Calculated properties

When Cs4Au2PBi in Amm2, No. 38 is calculated with MACE-MPA-0 (machine-learned potential) (remark: without LO-TO splitting), the highest Γ-point phonon frequency is 275 cm^-1.
We ran r2SCAN+SOC on Ta4Pd in I4/m, No. 87 (at a pressure of 7.5 GPa) and found that its density of states N(E) averaged over approximately E_F ± 0.2 eV is 0.830 states/eV per atom.
We ran HSE06 on BaCu2O3 in Cmmm, No. 65 and found that its density of states N(E) averaged over approximately E_F ± 0.4 eV is 0.194 states/eV per atom.
When GaGeTe3 in P-31m, No. 162 is calculated with LDA (remark: doubtful: it includes the strain energy of another functional's geometry), the formation enthalpy is -0.09 eV atom⁻¹.
When Co3CuSn4 in P3m1, No. 156 is calculated with LDA (remark: doubtful: it includes the strain energy of another functional's geometry), the formation enthalpy is 0.40 eV atom⁻¹.
When BeHgSiSe4 in I-4, No. 82 is calculated with r2SCAN+D3(BJ), the calculated lowest direct bandgap is 1.721 eV.
We ran HSE06+D3 on ScSbSe3 in P21/m, No. 11 (biaxially strained by -0.8% in the (001) plane) and found that its atomic volume is 26.3 Å³ per atom.
When GaAl5P4N2 in Cm, No. 8 is calculated with r2SCAN, the hole eff. mass (directional harmonic avg.) is 0.632 mₑ.
When a two-dimensional structure of MoReSe4 is calculated with WC, the calculated E_g is 0.00 eV.
We ran PET-MAD-S 1.6 (machine-learned potential) on sodium hexafluorostannate in P-31m, No. 162 (remark: without LO-TO splitting) and found that its highest Γ-point phonon frequency is 570 cm^-1.
We ran LDA on Y2HfIr3 in P4/mmm, No. 123 and found that its density of states N(E) averaged over approximately E_F ± 0.2 eV is 0.439 states/eV per atom.
We ran optB88-vdW on Ba2AgAu4Sb3 in P-4m2 (+2.25% uniaxial strain along [110], other dimensions held) and found that its density of states N(E) averaged over approximately E_F ± 0.2 eV is 0.293 states/eV per atom.
We ran HSE12s on Y2ZnPtO6 in C2/m, No. 12 and found that its calculated E_g is 3.97 eV.
We ran HSE06 on lead aluminate in P21/m, No. 11 and found that its formation enthalpy is -2.53 eV atom⁻¹.
We ran HSE06 on Cs2La2OSe3 in P3m1 and found that its calculated lowest direct bandgap is 2.790 eV and its hole eff. mass (directional harmonic avg.) is 0.997 mₑ.
When Mg2HgS2Te in I-4m2 is calculated with HSE06 (remark: doubtful: it includes the strain energy of another functional's geometry), the formation enthalpy is -0.90 eV atom⁻¹.
When Co2FePd in P4/nmm, No. 129 is calculated with HSE06, the density of states N(E) averaged over approximately E_F ± 0.2 eV is 0.354 states/eV per atom, the spin polarisation in the vicinity of the Fermi level is -43.47 % and the largest local magnetic moment (spin contribution) is 3.163 Bohr magnetons.
We ran r2SCAN+D3(BJ) on 1T-HfSe2 in P-3m1 (+3.38% shear strain between [11-20] and [1-100]) and found that its calculated lowest direct bandgap is 1.537 eV. Measurements on unstrained HfSe2 (1T, P-3m1) find a smallest direct gap of 2.02 eV (reflectivity).
When Hf2TiSi2 in C2/m, No. 12 is calculated with PBEsol, the lowest zone-center optical phonon frequency (negative if imaginary) is 86.99 cm^-1.
We ran MACE-MPA-0 (machine-learned potential) on Co6Sn5Al in Cmmm, No. 65 (+3.6% biaxial (010) strain at constant perpendicular cell length) and found that its strain energy is 24.76 meV/atom and its avg. in-plane stress (+ = tension) is 6.181 GPa.
We ran r2SCAN+rVV10 on TiMoReSe6 in Cm, No. 8 (biaxially strained by -3.6% in the (010) plane) and found that its maximum first-shell Re–neighbour separation r_max is 2.507 Å and its strain perpendicular to the (010) plane is 1.616 %.
When TiCo5 in F-43m (+2.25% biaxial strain in the (001) plane, other dimensions held) is calculated with EAM (force field), the strain energy is 13.69 meV/atom and the avg. in-plane stress (+ = tension) is 7.491 GPa.
We ran TPSS on SnNi2AuIn2 in Cmmm, No. 65 and found that its density of states N(E) averaged over approximately E_F ± 0.2 eV is 0.504 states/eV per atom.
We ran PBEsol on LiSc4Ru2 in R-3m, No. 166 and found that its incompressibility is 95 GPa.